Simulation summary

At the EAM (force field) level, CoTi [Pm-3m] shows a K_0 of 129 GPa. In experiments on it, the bulk modulus is 154 GPa.

At the EAM (force field) level, PtPdCo2 [C2/m] shows a K_0 of 224 GPa.

At the CHGNet 0.3.0 (machine-learned potential) level, MgCo2O3 [Cmc21] shows a K_0 of 94 GPa.

According to PET-OMat-S (machine-learned potential), Mg2Cd2HgS5 [P3m1] has a K_0 of 53 GPa.

According to Stillinger-Weber (force field), Cd6SSe5 [R3] has a K_0 of 55 GPa.

At the PBE level, wurtzite BeTe [P6_3mc] shows a K_0 of 56 GPa. In the lab, BeTe (zinc blende (B3), F-43m) shows a bulk modulus of 66.8 GPa (powder, 300 K).

According to SevenNet-l3i5 (machine-learned potential), Ni9Pt2Pd [P4/mmm] has a K_0 of 197 GPa.

At the MACE-MPA-0 (machine-learned potential) level, Ba2SrPb3O9 [Pm] shows a K_0 of 91 GPa.

At the PET-OMAD-S (machine-learned potential) level, SrAlSiH [P3m1] shows a K_0 of 52 GPa.

At the Stillinger-Weber (force field) level, CdHgSSe [P3m1] shows a K_0 of 58 GPa.

According to MACE-MPA-0 (machine-learned potential), Ba4BiSb [Cmmm] has a K_0 of 22 GPa.

At the PET-OMAD-S (machine-learned potential) level, NbTiMo2Si8 [Pm] shows a K_0 of 162 GPa.

At the EAM (force field) level, Fe6PtAu [P4/mmm] shows a K_0 of 145 GPa.

According to PET-MAD-S 1.6 (machine-learned potential), Sb4GaVSe10 [Cm] has a K_0 of 16 GPa.

According to rev-vdW-DF2, SiC3 [P-4m2] has a K_0 of 276 GPa.

According to SevenNet-l3i5 (machine-learned potential), FeCo2Ni [P-6m2] has a K_0 of 431 GPa.